First-principles data

DFT-PBEsol predicts that trigonal ordered In0.5Al0.5N in P3m1, no. 156 (pressure: 20 GPa) has a volume change of -9.589 %.
MS2 predicts that a 2D sheet of niobium disulfide (NbS2) has a calculated E_gap of 0.0 eV.
LAK gives trigonal ZrMoN2 in P3m1, no. 156 a density of states N(E) averaged over approximately EF ± 0.4 eV of 0.408 states/eV per atom.
DFT-PBEsol predicts that cubic LiAuCuIn in F-43m, no. 216 has a calculated density of 10.46 g/cc, an average nearest-neighbor distance ⟨dNN⟩ of 2.701 Å, a unit-cell edge length a of 6.238 Å and a ⟨dNN⟩ (In site, 8-fold coordination) of 2.701 Å.
PET-MAD-S 1.6 (machine-learned potential) predicts that orthorhombic Ta2W2C3N in Fmm2, no. 42 (-1.5% biaxial strain parallel to (001)) has an average volume per atom of 11 A^3/atom.
DFT-r2SCAN predicts that cubic NiFe in Fd-3m, no. 227 (remark: doubtful: it includes the strain energy of another functional's geometry) has a heat of formation of 0.0 eV atom⁻¹.
DFT-r2SCAN gives a sheet of Sn3GeS8 a calculated lowest direct band-gap energy E_dir of 1.583 eV.
GLLB-SC gives hexagonal tungsten disulfide (WS2) in P63/mmc, no. 194 a conduction-band effective mass of 0.52 m0.
DFT-PBE predicts that rhombohedral Zr6CN3 in R3, no. 146 (+2.25% axial strain along [0001] at fixed cross-section) has a density of states N(E) averaged over approximately EF ± 0.2 eV of 0.635 states/eV per atom, a total energy per atom referenced to zero strain of 7.908 meV per atom and a σ (uniaxial, tension positive) of 7.465 GPa.
MACE-MPA-0 (machine-learned potential) gives cubic barium fluoride (-3% biaxial strain parallel to (110)) an average volume per atom of 20 A^3/atom. In experiments on unstrained BaF2 (Fm-3m), the volume is 19.86 Å³/atom (diffraction).
DFT-PBE predicts that trigonal Ga2NP in P3m1, no. 156 (+3% biaxial strain parallel to (0001)) has a DOS at EF of 0.082 states/eV per atom, a total energy per atom referenced to zero strain of 17.85 meV per atom and a half-trace of the in-plane stress tensor (compression negative) of 5.697 GPa.
DFT-PBEsol predicts that α-gallium (uniaxially strained by -2% along [010]) has an average volume per atom of 19 A^3/atom. In the lab, unstrained Ga (Cmce) shows a volume of 19.59 Å³/atom (diffraction).
DFT-r2SCAN gives rhombohedral ordered Sc0.5Al0.5N in R-3m, no. 166 (remark: doubtful: it includes the strain energy of another functional's geometry) a relative energy E_rel (reference: P4/mmm ordering) of -116.5 meV per atom.
DFT-PBE predicts that trigonal SbTe2 in P-3m1, no. 164 has a calculated E_gap of 0.0 eV.
MACE-MPA-0 (machine-learned potential) gives MgTaNbO6 in P-421m a lowest Γ-point phonon frequency excluding acoustic modes (imaginary reported as negative) of -69.55 cm-1.
DFT-r2SCAN predicts that LaZrAl8 in C2/m has a ⟨dNN⟩ (La site, 20-fold coordination) of 3.566 Å.
DFT-PBEsol gives tetragonal ordered MgSn0.5Si0.5As2 in I-4, no. 82 an average volume per atom of 25 A^3/atom.
DFT-PBEsol gives BaTiO2S in P4/mmm a unit-cell edge length a of 4.085 Å, a lattice constant c of 4.760 Å, a calculated density of 5.211 g/cc and an average nearest-neighbor distance ⟨dNN⟩ of 2.279 Å.
DFT-PBEsol gives monoclinic PbSi2N4 in P21/m, no. 11 (remark: without LO-TO splitting) a maximum zone-center phonon frequency (no LO-TO splitting) of 995 cm-1.
DFT (LDA) gives hexagonal B2NP in P-6m2, no. 187 (remark: without LO-TO splitting) a maximum zone-center phonon frequency (no LO-TO splitting) of 1376 cm-1.
SevenNet-l3i5+D3(BJ) (machine-learned potential) predicts that trigonal ordered In0.75Ga0.25Se in P3m1, no. 156 has a C44 of 6.48 GPa and a polycrystalline Poisson's ratio ν (Hill average) of 0.321.
DFT-PBEsol gives CsRbNaScF6 in P4/nmm a relative energy E_rel (reference: F-43m ordering) of -2.228 meV per atom.
SevenNet-0 (machine-learned potential) gives RuAu4 in R-3m a shear modulus (VRH average) of 23.75 GPa, an E_VRH of 67.02 GPa, a C11 of 212.9 GPa, a C12 of 134.3 GPa, a C13 of 89.97 GPa and a C33 of 133.6 GPa.
DFT-r2SCAN predicts that a sheet of PtSe2 (+0.5% uniaxial strain in its plane, at right angles to a shortest lattice vector) has an average nearest-neighbor distance ⟨dNN⟩ of 2.512 Å, a separation of the outermost nuclei along the surface normal of 2.630 Å, a d_min(Se–first shell) of 2.512 Å, a maximum first-shell Se–neighbour separation r_max of 2.516 Å and a transverse in-plane strain ε_trans of -0.145 %.